{"formula": "SrBiO₂I", "sg": "Cmcm, #63", "case": "uniaxially strained by -1% along [100]", "xc": "HSE06@PBE", "calculated min. direct gap [eV]": 4.268}
{"formula": "EuMn₂Sb₂", "sg": "P3m1, #156", "case": "under 6 GPa", "lab value": "EuMn2Sb2 (P-3m1) at ambient pressure: volume = 27.71 Å³/atom (diffraction)", "xc": "PBE", "average volume per atom [Å³/atom]": 23.4}
{"formula": "lutetium pyrosilicate", "sg": "P2₁/m, #11", "lab value": "Lu2Si2O7 (C2/m): volume = 12.51 Å³/atom (293 K, diffraction)", "xc": "MACE-MPA-0+D3(BJ) (machine-learned potential)", "average volume per atom [Å³/atom]": 12.2}
{"formula": "SnC₄", "sg": "R3m, #160", "xc": "PET-OMat-S (machine-learned potential)", "remark": "without LO-TO splitting", "highest optical phonon frequency at Γ [cm^-1]": 1212}